DFT results

Task: estimate the DFT (r2SCAN) result for Li₂RhO₃ (C2/m) (remark: the magnetic order is undecided).
Answer: highest magnetic moment on any atom 0.55 μB, Js 0.22 T, magnitude of the spin polarisation of the Fermi-level density of states 100 % and energy of the lowest non-ferromagnetic order relative to the ferromagnetic state 3 meV per magnetic atom

Task: estimate the DFT (r2SCAN) result for GdCoC (P4₂/mmc).
Answer: highest magnetic moment on any atom 6.95 μB, Js 0.00 T, magnitude of the spin polarisation of the Fermi-level density of states 0.00 % and energy of the lowest non-ferromagnetic order relative to the ferromagnetic state -45 meV per magnetic atom

Task: estimate the DFT (r2SCAN) result for Mn₂AlCr₃S₈ (R-3m).
Answer: highest magnetic moment on any atom 4.14 μB, Js 0.00 T and energy of the lowest non-ferromagnetic order relative to the ferromagnetic state -9 meV per magnetic atom

Task: estimate the DFT (r2SCAN) result for Mn₃Co₄Al (I4/mmm).
Answer: highest magnetic moment on any atom 3.01 μB, Js 1.54 T, magnitude of the spin polarisation of the Fermi-level density of states 89 % and energy of the lowest non-ferromagnetic order relative to the ferromagnetic state 95 meV per magnetic atom

Task: estimate the hybrid DFT (HSE06) result for MnUO4 (Cmmm) (remark: the magnetic order is undecided).
Answer: highest magnetic moment on any atom 4.18 μB, Js 0.74 T and energy of the lowest non-ferromagnetic order relative to the ferromagnetic state 0.0 meV per magnetic atom

Task: estimate the hybrid DFT (HSE06) result for Ni₆O₇ (P-1).
Answer: highest magnetic moment on any atom 1.69 μB, Js 0.00 T and energy of the lowest non-ferromagnetic order relative to the ferromagnetic state -59 meV per magnetic atom

Q: What does DFT (r2SCAN) give for CeMn2Si2 (I4/mmm) (remark: the magnetic order is undecided)?
A: The highest magnetic moment on any atom is 3.44 μB, the Js is 0.14 T, the magnitude of the spin polarisation of the Fermi-level density of states is 21 % and the energy of the lowest non-ferromagnetic order relative to the ferromagnetic state is -98 meV per magnetic atom.

Task: estimate the r2SCAN+rVV10 result for CoC₆H₂O₄N₂·4H₂O (P-1).
Answer: highest magnetic moment on any atom 2.60 μB, Js 0.00 T and energy of the lowest non-ferromagnetic order relative to the ferromagnetic state -3 meV per magnetic atom

Task: estimate the DFT (r2SCAN) result for Mn₉Fe₄Ga₁₁ (Cmmm) (remark: the magnetic order is undecided).
Answer: highest magnetic moment on any atom 3.83 μB, Js 0.13 T, magnitude of the spin polarisation of the Fermi-level density of states 3 % and energy of the lowest non-ferromagnetic order relative to the ferromagnetic state -14 meV per magnetic atom

Q: What does DFT (r2SCAN) give for HfNi5 (F-43m)?
A: The highest magnetic moment on any atom is 0.66 μB, the Js is 0.24 T, the magnitude of the spin polarisation of the Fermi-level density of states is 59 % and the energy of the lowest non-ferromagnetic order relative to the ferromagnetic state is 57.1 meV per magnetic atom.

Task: estimate the DFT (r2SCAN) result for V2Ru3In (P-3m1).
Answer: highest magnetic moment on any atom 0.62 μB, Js 0.13 T, magnitude of the spin polarisation of the Fermi-level density of states 95 % and energy of the lowest non-ferromagnetic order relative to the ferromagnetic state 7 meV per magnetic atom

Task: estimate the DFT (r2SCAN) result for Fe3Co4Si (I4/mmm).
Answer: highest magnetic moment on any atom 3.13 μB, Js 2.04 T, magnitude of the spin polarisation of the Fermi-level density of states 27 % and energy of the lowest non-ferromagnetic order relative to the ferromagnetic state 201 meV per magnetic atom

Task: estimate the r2SCAN+U result for Mg₃FeO₄ (Pm-3m) (remark: the magnetic order is undecided).
Answer: highest magnetic moment on any atom 3.40 μB and Js 0.00 T

Task: estimate the DFT (r2SCAN) result for Pr3Co3Ga (Cmcm) (remark: 4f moments left out).
Answer: highest magnetic moment on any atom 1.55 μB, Js 0.00 T, magnitude of the spin polarisation of the Fermi-level density of states 0.00 % and energy of the lowest non-ferromagnetic order relative to the ferromagnetic state -28 meV per magnetic atom

Task: estimate the r2SCAN+U result for WSi₂O₆ (C2/c) (remark: the magnetic order is undecided).
Answer: highest magnetic moment on any atom 0.91 μB, Js 0.21 T and energy of the lowest non-ferromagnetic order relative to the ferromagnetic state 0.0 meV per magnetic atom

Task: estimate the DFT (r2SCAN) result for CrVS₃ (P2₁/m).
Answer: highest magnetic moment on any atom 2.69 μB, Js 0.00 T and energy of the lowest non-ferromagnetic order relative to the ferromagnetic state -17 meV per magnetic atom

Q: What does DFT (r2SCAN) give for ZrFe4Si2 (Pnnm)?
A: The highest magnetic moment on any atom is 2.58 μB, the Js is 1.15 T, the magnitude of the spin polarisation of the Fermi-level density of states is 4 % and the energy of the lowest non-ferromagnetic order relative to the ferromagnetic state is 4 meV per magnetic atom.

Q: What does DFT-PBEsol give for GdZnGaGe₂ (P3m1)?
A: The highest magnetic moment on any atom is 6.91 μB, the Js is 0.80 T, the magnitude of the spin polarisation of the Fermi-level density of states is 41 % and the energy of the lowest non-ferromagnetic order relative to the ferromagnetic state is 6 meV per magnetic atom.

Task: estimate the r2SCAN+U result for TlV₄O₈ (Cm).
Answer: highest magnetic moment on any atom 1.40 μB, Js 0.39 T and energy of the lowest non-ferromagnetic order relative to the ferromagnetic state 4 meV per magnetic atom

Task: estimate the DFT (r2SCAN) result for K₂Na₂Gd₄Nb₂O₁₃ (C2/c) (remark: the magnetic order is undecided).
Answer: highest magnetic moment on any atom 6.87 μB, Js 0.00 T and energy of the lowest non-ferromagnetic order relative to the ferromagnetic state -2 meV per magnetic atom

Task: estimate the DFT (r2SCAN) result for Na₂CoO₃ (Cmc2₁).
Answer: highest magnetic moment on any atom 2.82 μB, Js 0.00 T and energy of the lowest non-ferromagnetic order relative to the ferromagnetic state -304 meV per magnetic atom

Q: What does DFT (r2SCAN) give for Ba2Ru2O7 (Ima2)?
A: The highest magnetic moment on any atom is 1.40 μB, the Js is 0.00 T and the energy of the lowest non-ferromagnetic order relative to the ferromagnetic state is -96 meV per magnetic atom.

Q: What does DFT (r2SCAN) give for LaCo₂Ge₂ (I4/mmm)?
A: The highest magnetic moment on any atom is 1.16 μB, the Js is 0.00 T, the magnitude of the spin polarisation of the Fermi-level density of states is 0.00 % and the energy of the lowest non-ferromagnetic order relative to the ferromagnetic state is -26 meV per magnetic atom.

Task: estimate the DFT (r2SCAN) result for Mn₃Fe₅ (Cmmm).
Answer: highest magnetic moment on any atom 3.41 μB, Js 1.87 T, magnitude of the spin polarisation of the Fermi-level density of states 55 % and energy of the lowest non-ferromagnetic order relative to the ferromagnetic state -79 meV per magnetic atom

Task: estimate the DFT (r2SCAN) result for Mn₃SnGe₂ (P6/mmm).
Answer: highest magnetic moment on any atom 3.24 μB, Js 0.00 T, magnitude of the spin polarisation of the Fermi-level density of states 0.00 % and energy of the lowest non-ferromagnetic order relative to the ferromagnetic state -17 meV per magnetic atom

Task: estimate the r2SCAN+rVV10 result for Ba3BiO6 (P21/c).
Answer: highest magnetic moment on any atom 0.21 μB, Js 0.06 T, magnitude of the spin polarisation of the Fermi-level density of states 100 % and energy of the lowest non-ferromagnetic order relative to the ferromagnetic state 26 meV per magnetic atom

Task: estimate the DFT (r2SCAN) result for Mn₃FeGe₂ (Amm2).
Answer: highest magnetic moment on any atom 3.61 μB, Js 0.00 T, magnitude of the spin polarisation of the Fermi-level density of states 0.00 % and energy of the lowest non-ferromagnetic order relative to the ferromagnetic state -30 meV per magnetic atom

Q: What does r2SCAN+U+rVV10 give for Ba₈Y₄CuW₃O₂₄ (I4/mmm)?
A: The highest magnetic moment on any atom is 0.71 μB, the Js is 0.00 T and the energy of the lowest non-ferromagnetic order relative to the ferromagnetic state is -8 meV per magnetic atom.

Task: estimate the DFT (r2SCAN) result for HfWO₄ (P2/c).
Answer: highest magnetic moment on any atom 0.71 μB, Js 0.00 T and energy of the lowest non-ferromagnetic order relative to the ferromagnetic state -14 meV per magnetic atom

Task: estimate the DFT (r2SCAN) result for V₈Ga₄CN₃ (P-3m1).
Answer: highest magnetic moment on any atom 0.78 μB, Js 0.00 T, magnitude of the spin polarisation of the Fermi-level density of states 0.00 % and energy of the lowest non-ferromagnetic order relative to the ferromagnetic state -5 meV per magnetic atom

Task: estimate the DFT (r2SCAN) result for cubic SrCoO₃.
Answer: highest magnetic moment on any atom 2.28 μB, Js 0.64 T, magnitude of the spin polarisation of the Fermi-level density of states 62 % and energy of the lowest non-ferromagnetic order relative to the ferromagnetic state 35 meV per magnetic atom
In the lab, it shows an ordered moment of 2.1 μB (cubic perovskite, polycrystal, for Co, electrochemical synthesis) and a saturation moment per atom of 0.5 μB (cubic perovskite).

Q: What does DFT (r2SCAN) give for MnOs (Pmma)?
A: The highest magnetic moment on any atom is 3.20 μB, the Js is 0.00 T, the magnitude of the spin polarisation of the Fermi-level density of states is 0.00 % and the energy of the lowest non-ferromagnetic order relative to the ferromagnetic state is -15 meV per magnetic atom.